Crystal	Symmetry	Case	Method	Atomic volume [A^3/atom]	experiment
ordered ScP0.8As0.2	Immm, No. 71	-	r2SCAN	19	-
kotulskite (PdTe)	P63/mmc, No. 194	-	HSE06	21	volume = 21.17 Å³/atom (diffraction)
TaNb2Mo5	I4/mmm, No. 139	-	r2SCAN+SOC	16	-
super-Cmcm InSb	-	-	PBEsol	27	InSb (F-43m): volume = 34.12 Å³/atom (diffraction)
Ba6ZrSe8	Fm-3m	-	PBEsol	35	-
PdAu3N	Pm-3m, No. 221	-	SevenNet-l3i5 (machine-learned potential)	16	-
InGa5P3Sb3	P3m1, No. 156	-	PBEsol	25	-
B20 PtAl	P213, No. 198	+0.8% biaxial strain in the (111) plane	CHGNet 0.3.0 (machine-learned potential)	15	-
Ba3As2P4N8O6	P-1, No. 2	-2.4% uniaxial strain along [001]	PBEsol	13	-
SrAgBr6	P-1, No. 2	-	SOGGA	34	-
RbMgSbCl6	P312, No. 149	-	PET-OMAD-S+D3(BJ) (machine-learned potential)	29	-
3R-WSe2	-	-	r2SCAN+D3(BJ)	21	WSe2 (P63/mmc): volume = 20.15 Å³/atom (diffraction)
NaCl-type ScP	-	-	PBEsol	18	volume = 18.74 Å³/atom (diffraction)
Ba2ReH7	Cm	-	vdW-DF3-opt2	14	-
ordered In0.5Al0.5P	R3m, No. 160	-	GFN1-xTB (tight binding)	24	-
CaAu2Si2	I4/mmm, No. 139	-	PET-MAD-S 1.6 (machine-learned potential)	19	volume = 18.70 Å³/atom (diffraction)
Ru2NiAl3	P4/mmm, No. 123	-	HSE12	13	-
Ti6AgAl	P-6m2, No. 187	-	r2SCAN+SOC	17	-
MgCaS2	R-3m, No. 166	-	PBEsol+D3	20	-
Ca2MgO3	P-3m1	-	MACE-MPA-0 (machine-learned potential)	13	-
Y2LuAlO	P4/mmm	-	MACE-MPA-0 (machine-learned potential)	21	-
Ti4CrC4	I4/m	-	PET-OMat-S (machine-learned potential)	11	-
K2CdGeO4	I-4, No. 82	-	PBEsol	17	-
AlAsO4	I-4, No. 82	+3% biaxial strain in the (001) plane	PBEsol	17	unstrained AlAsO4 (P3121): volume = 13.63 Å³/atom (293 K, diffraction)